InGaS2 (P-6m2), -1.5% uniaxial strain along [0001] / PBE+D3(BJ) (remark: doubtful) / average high-frequency dielectric constant 7.002 / mean long-wavelength refractive index 2.646
glaserite-type K3NaSe2O8 (P-3m1), +3% uniaxial strain along [1-100] / PBEsol / average high-frequency dielectric constant 2.537 / mean long-wavelength refractive index 1.593 / lowest optical phonon frequency at Γ (imaginary shown as negative) -25.92 cm-1
MgCdSe2 (R3m), +1% biaxial strain in the (10-10) plane / PBE (remark: doubtful) / average high-frequency dielectric constant 5.941 / mean long-wavelength refractive index 2.437
cubic strontium titanate (Pm-3m) / PBE / average high-frequency dielectric constant 6.234; vs lab value: electronic permittivity 5.8 (powder, infrared reflectivity fit)